Q: What does PBEsol give for InAl₂NAs₂ (I4̄m2) (+1% biaxial strain parallel to (001)) (remark: without LO-TO splitting)?
A: The highest zone-center phonon frequency is 423 cm-1.

Task: estimate the PBEsol result for Ni3CuAl2 (P4/mmm) (remark: without LO-TO splitting).
Answer: highest zone-center phonon frequency 360 cm-1

Task: estimate the PBEsol result for vacancy-ordered double perovskite cesium hexachloroplumbate(IV) (remark: without LO-TO splitting).
Answer: highest zone-center phonon frequency 263 cm-1

Q: What does HSE06 give for SrTe (strontium telluride) (P6₃/mmc) (at 3 GPa) (remark: without LO-TO splitting)?
A: The highest zone-center phonon frequency is 177 cm-1.

Task: estimate the PBEsol result for anatase hafnia (remark: without LO-TO splitting).
Answer: highest zone-center phonon frequency 646 cm-1
Measurements on HfO2 (P21/c) find a highest zone-centre phonon of 773 cm⁻¹ (Raman scattering).

Q: What does PBEsol give for NbZrN (P4/nmm) (remark: without LO-TO splitting)?
A: The highest zone-center phonon frequency is 513 cm-1.

Task: estimate the PBEsol result for InAl₃PAs₃ (P3m1) (remark: without LO-TO splitting).
Answer: highest zone-center phonon frequency 385 cm-1

Q: What does MACE-MPA-0 (machine-learned potential) give for Mo₂W₇ (P3̄m1) (remark: without LO-TO splitting)?
A: The highest zone-center phonon frequency is 225 cm-1.